formula	symmetry	system	functional	remark	result	measured
BHBr* → BBr* + H* on Mo(110)	-	-	RPBE//rev-vdW-DF2	not checked against measurements	energy change of the surface reaction, each species adsorbed on its own -0.04 eV	-
RuO(OH)* → RuO2* + H* on Ru(0001)	-	-	optB88-vdW//rev-vdW-DF2	this method puts whole depositions too far uphill	energy change of the surface reaction, each species adsorbed on its own 0.01 eV	-
amorphous GaZnO_x (Ga/Zn = 1/1)	-	Zn atom (bonded to 3 O; 3.97 Å from the defect) at an O vacancy (charge +2; the missing O was bonded to 1 Ga and 3 Zn; nearest metals Ga at 2.5 Å, Zn at 2.6 Å, Zn at 2.7 Å, Zn at 2.8 Å and Ga at 3.6 Å)	HSE06 on r2SCAN geometries	such values missed their lab check; a learned potential made the glass; includes a lasting rearrangement of the glass	C_Q (e²qQ/h) of ⁶⁷Zn 54.4 MHz	-
slab model of the orthorhombic Pca21 Hf0.5Zr0.5O2 (100) surface (free-standing, 12 cation layers)	-	[001] polar axis, Hf and Zr on alternating atomic planes, pristine surfaces	r2SCAN+rVV10	not checked against measurements	effective coordination number CN_eff for cation plane 1, starting from the surface with positive polarization charge 4.9; effective coordination number CN_eff for cation plane 2, starting from the surface with positive polarization charge 6.2; effective coordination number CN_eff for cation plane 3, starting from the surface with positive polarization charge 6.6; effective coordination number CN_eff for cation plane 4, starting from the surface with positive polarization charge 6.7; effective coordination number CN_eff for cation plane 5, starting from the surface with positive polarization charge 6.8; effective coordination number CN_eff for cation plane 6, starting from the surface with positive polarization charge 6.8	-
(101)-oriented α-cristobalite SiO2 with a single-silanol surface concentration of 4.9 × 10¹⁴ cm⁻²	-	N atom (bonded to 2 C and Ga) of intact adsorbed Ga(NMe2)3, θ = 0.61 nm⁻²	PBEsol ΔSCF on r2SCAN+rVV10 geometries	not checked against measurements; at best metastable, as a reacted form is lower	core-level N 1s binding-energy shift (relative to N bonded to 2 C and Ga in gaseous Ga(NMe2)3) 0.12 eV	-
diamond cubic Si	Fd-3m	Au on Si's site next to N on Si's site, charge 0, C3v symmetry, local vibrational mode: the only one, 2-fold degenerate	r2SCAN	the ground state's spin is unsure; another spin is lower in r2SCAN	proportion of the vibrational mode's kinetic energy localised on the nitrogen of the defect 0.78; squared amplitude of the normalized mass-weighted eigenvector on a Si atom 1.85 Å from the defect N, largest of 3 such values 0.07; 2nd largest fractional contribution to the mode kinetic energy among the 3 Si neighbours 1.85 Å away from the N of the defect 0.07; 3rd largest fractional contribution to the mode kinetic energy among the 3 Si neighbors 1.85 Å away from the N of the defect 0.07	-
wurtzite BeO	-	Cl interstitial defect (Cl_i)	r2SCAN	-	shortest Cl–O bond length, q = +2 1.55 Å	-
La_Ti substitutional defect in the TiN(001)/m-ZrO2(010)/TiN(001) heterostructure with 5.5 O/nm² in excess	-	at interface 1 in the electrode's terminating plane, bound to 5 N + 1 O, defect density 9.2×10¹³ per cm²	PBEsol	one site in one model; not checked against measurements	formation energy at the electrode Fermi level, referenced to dhcp La and hcp Ti 0.86 eV	-
3C-SiC (space group F-43m) doped with 3.0×10²¹ cm⁻³ Al occupying 6.25% of the C sites	-	without spin-orbit coupling, periodic arrangement of neutral dopant atoms, undoped bulk r2SCAN cell dimensions	HSE06 on r2SCAN geometries	not checked against measurements; the valence band edge is ill-defined	theoretical majority-spin in-gap impurity band centroid above the valence band edge 0.95 eV; theoretical lowest energy of the dopant-induced majority-spin band in the gap, referenced to the top of the valence band 0.51 eV; theoretical energy above Ev of the top of the majority-spin impurity band in the band gap 1.42 eV; occupation of the spin-up (majority) impurity band in the bandgap 100 %; proportion of the impurity-induced majority-spin gap states residing on aluminum 20 %; weight on the first coordination shell of Al of the majority-spin impurity band (IB) within the bandgap 31 %	-
orthorhombic RhSi	#62	O interstitial defect (O_i), alternative low-energy configuration, O coordinated to 1 Si and 3 Rh, 1.20 Å from the closest Si site of the defect-free lattice	r2SCAN	-	minimum O-Si distance 1.64 Å; minimum O-Rh distance 2.08 Å	-
wurtzite GaN with Ca on 8.33% of the cation sites and Hf on 8.33% of the cation sites	-	(0001) film at 0% biaxial strain, one quasi-random Ga40Ca4Hf4N48 cell, single domain	r2SCAN+rVV10	not checked against measurements	second-order elastic constant C11 299 GPa; second-order elastic constant C12 134 GPa; second-order elastic constant C13 110 GPa; second-order elastic constant C33 299 GPa; second-order elastic constant C44 80 GPa	-
amorphous InGaZnO4 generated with a cooling rate of 3 K/ps	-	O atom (bonded to 1 In, 1 Ga and 1 Zn; 3.26 Å from the defect) at interstitial H (charge -1; as H on metal; nearest metals Zn at 1.8 Å, Zn at 2.0 Å, Ga at 2.0 Å, Ga at 2.8 Å and Zn at 3.1 Å)	r2SCAN	such values missed their lab check; a learned potential made the glass; usually not the lowest form at this charge	electric quadrupole coupling constant C_Q of the O-17 nucleus 5.82 MHz; quadrupolar asymmetry 0.21	-
bare Pt(111) versus amorphous SiO2 with 4.1 OH per nm²	-	initial uptake of tricarbonyl(trimethylenemethane)ruthenium after the inhibitor acetylacetone (enol) (100 Pa; a full layer wherever it stays), precursor at 10 Pa	transition-state theory on rev-vdW-DF2//r2SCAN+rVV10 (no better than guessing on published processes)	this method missed its lab check on sticking probabilities; first steps on ideal surfaces, not a film's selectivity; one patch of a glass that a learned potential made; the reference surface relaxed to a lower form; the slab has a lower form; this approach missed its lab check on selectivity; uptake on Pt(111) may be too high	log10 of the relative uptake rate on Pt(111) versus SiO2 at 150 °C -12.8	-
reaction Ti(HN(CH3)2)(N(CH3)2)N* → Ti(N(CH3)2)N* + HN(CH3)2* on N/Ti-terminated TiN(100)	-	-	RPBE//rev-vdW-DF2	-	activation barrier relative to the adsorbed reactant 1.05 eV	-
SiH2Cl2 on the bare Ta-terminated θ-TaN(0001) surface	-	molecular adsorbate, areal density 1.12 nm⁻²	rev-vdW-DF2	the same calculation in r2SCAN+rVV10 missed its lab check; the surface is metastable, as it has a lower form; at best metastable, as a reacted form is lower in r2SCAN+rVV10	energy of adsorption, negative when adsorption is favorable -3.04 eV	-
clean RuAl(110)	-	O atom (bonded to 2 Al and 2 Ru of the surface) of reacted NO (split into N (on Al and Ru) and O (on Al and Ru)), θ = 1.00 nm⁻²	r2SCAN ΔSCF on r2SCAN+rVV10 geometries	not checked against measurements; other products may be lower	O 1s chemical shift from oxygen bonded to 2 H in the free H2O molecule, vacuum-referenced by adding the adsorbate-free surface's work function -5.60 eV; initial-state O 1s binding energy shift (vs. O bound to 2 H in gaseous H2O, work function of the adsorbate-free surface added) 0.24 eV; screening contribution ΔE_scr to the O 1s XPS shift from O with 2 H nearest neighbours in H2O vapour, after adding the surface's pre-adsorption work function -5.84 eV	-
amorphous In-Ga-Zn oxide (In:Ga:Zn = 10:1:1)	-	O atom (neighbours In at 2.08 Å (which has 6 O), In at 2.12 Å (5 O), In at 2.17 Å (5 O)), defect-free, quenched sample 4, 1 eV broadening, energy scale calibrated to ZnO's measured peak	LAK with a full core hole on r2SCAN geometries	such values missed their lab check; a learned potential made the glass	O K-edge absorption onset at a cross section of 0.25 Mb 530.81 eV; O K-edge XAS centroid (528–548 eV) 538.32 eV; O K-edge XAS peak position (1st of 5 peaks) 532.4 eV; energy position of oxygen K-edge XANES peak 2 of 5 536.8 eV; energy of the 3rd of 5 absorption maxima at the oxygen K edge 539.7 eV; O K-edge NEXAFS peak position (4th of 5) 542.1 eV	-
clean W(110)	-	reaction HfCp2Me2 → Hf(C5H5)2Me* + Me* (HfCp2Me2 = bis(cyclopentadienyl)dimethylhafnium) at a full inhibitor layer of butanal (bound by butanal → C4H7O* + ½ H2; 4.0 per nm²), less one molecule per cell,, supercell area of 1.48 nm²	r2SCAN+rVV10	not checked against measurements; other bonds change too; the inhibitors move aside, over an unknown barrier	energy of the adsorbed products relative to the separated reactants -2.04 eV	-
bare monoclinic HfO2(-111)	-	N atom (bonded to 2 C and Hf; one of 2 alike) of intact adsorbed Hf(NEtMe)4, coverage 0.76 per nm²	r2SCAN ΔSCF on r2SCAN+rVV10 geometries	its lab check passed, but had no case like this	N 1s core-electron binding energy (CEBE) from the adsorbate-free substrate's vacuum level on a scale anchored to one measured line 402.25 eV	-
clean Rh(111)	-	Al atom (in C2H6Al; bonded to 2 C, and to 3 Rh of the surface) of reacted AlHMe2 (split into C2H6Al (on Rh) and H (on Rh)), θ = 1.01 nm⁻²	RPBE ΔSCF on r2SCAN+rVV10 geometries	its lab check passed, but had no case like this; its calibration, in a metal, may not carry over; other products may be lower	Fermi-referenced Al 2p3/2 XPS binding energy calibrated to a single measured peak 72.45 eV	-
otherwise H-covered 4H-SiC(000-1)	-	reaction SiH3CH3(g) → SiH2CH3* + H* (dissociative adsorption) at two neighbouring top atoms (bare C and bare C), 0.98 nm² cell	HSE06-D3(BJ)//r2SCAN+rVV10	not checked against measurements	adsorption energy before reaction (negative if bound) -0.46 eV; E_rxn (product vs. separated reactants) -4.69 eV	-
amorphous indium gallium zinc oxide with an atomic ratio of In:Ga:Zn = 4:1:1	-	In atom (bonded to 4 O and 1 H; to 5 O without the defect; 2.16 Å from the defect) at an O vacancy holding two H (charge +2; as one H on metal and a hydroxyl; the missing O was bonded to 4 In; nearest metals In at 2.1 Å, In at 2.2 Å, In at 2.3 Å, In at 2.7 Å and In at 3.6 Å)	HSE06 on r2SCAN geometries	such values missed their lab check, which had only other elements; a learned potential made the glass; includes a lasting rearrangement of the glass	¹¹⁵In quadrupolar coupling constant C_Q 275 MHz	-
monolayer WS2 on a polar monolayer of α-In2Se3-type Ga2S3	-	2×2 on √3×√3 cells, rotated by 30°, the polar layer strained to fit, the polar layer's dipole away from WS2, which lies on its sixfold side	HSE06-D3(BJ) on r2SCAN+rVV10 geometries	not checked against measurements	electric potential of the vacuum above relative to the vacuum below -1.583 V	-
hexagonal La7Ni3	#186	after r2SCAN structural relaxation	LAK + Boltzmann transport with a constant mean free path	not checked against measurements	three-axis-averaged transverse orbital Δρ/ρ(0) at Bℓ = 100 T nm (ℓ the mean free path) 5.8 %; three-axis-averaged transverse orbital Δρ/ρ(0) at Bℓ = 1000 T nm (ℓ the mean free path) 120 %; orbital LMR at B × MFP = 100 T nm (mean of three axes) 2.9 %; orbital LMR at B × MFP = 1000 T nm (mean of three axes) 37 %	-
ZrO2	P42/nmc	interstitial Ar	HSE06	this charge state isn't settled	shortest Ar–O bond length, q = -2 2.42 Å	-
β-Si3N4(0001) with 6.0 NH2 and 6.0 NH per nm²	-	band of the symmetric N-H stretch of hydrogen-bonded NH2 bonded to Hf and Si (one mode per cell) at the reacting site after the step N-H* + Hf(OMe)4 → N-Hf(OMe)3* + MeOH, 1.5 nm² cell	PBEsol	such values missed their lab check in r2SCAN+rVV10; the product may have lower forms	vibrational frequency in the harmonic approximation 3277 cm⁻¹	-
bare Co(0001)	-	reaction MoOF4 → MoOF3* + F*, 0.84 nm² cell, gas at 10 Pa	transition-state theory on rev-vdW-DF2//r2SCAN+rVV10	this method missed its lab check on sticking probabilities; no saddle was found; the adsorbed molecule has a nearly broken bond	log10 of the forward rate per site in s⁻¹ at 250 °C, ignoring the reverse reaction 4.2	-
wurtzite GaN doped with 8.33% La on the cation sites	-	fully relaxed, single Ga44La4N48 SQS	r2SCAN+rVV10	the same calculation in HSE06 missed its lab check	theoretical band gap (counting any defect levels) 1.9 eV	-
amorphous In-Ga-Zn oxide (In:Ga:Zn = 2:1:1)	-	Zn atom (bonded to 4 O; 3.50 Å from the defect) at interstitial H (charge +1; as a hydroxyl; nearest metals In at 2.6 Å, In at 2.8 Å, Ga at 2.8 Å, In at 2.9 Å and Ga at 3.1 Å)	r2SCAN	such values missed their lab check; a learned potential made the glass; the sign means little, as η is near 1	C_Q (e²qQ/h) of ⁶⁷Zn -20.2 MHz; quadrupolar asymmetry 0.95	-
fcc Cu	-	-	PBEsol	-	a-axis length 3.564 Å	a = 3.591 Å (diffraction)
the reaction MoF5* + H* → MoF4* + HF* on Si-terminated hexagonal MoSi2(10-11)	-	-	optB88-vdW//rev-vdW-DF2	the same calculation in rev-vdW-DF2 missed its lab check; the surface itself rearranges	transition-state energy relative to the separately adsorbed reactants 1.77 eV	-
bare NiSi(010), in the setting Pnma, whose b is the shortest axis	-	surface Ni atom (bonded to 4 Si, and to Mo of the adsorbate; 0.1 Å below the adsorbate-free surface's top heavy atom) beside reacted MoF6 (split into F4Mo (on Ni and Si) and 2 × F (on Si)), coverage 0.89 per nm²	PBEsol ΔSCF on r2SCAN+rVV10 geometries	its lab check passed, but had no case like this; the thin slab distorts; the surface is metastable, as it has a lower form; other products may be lower	Ni 2p3/2 binding energy shift relative to the substrate peak -0.81 eV	-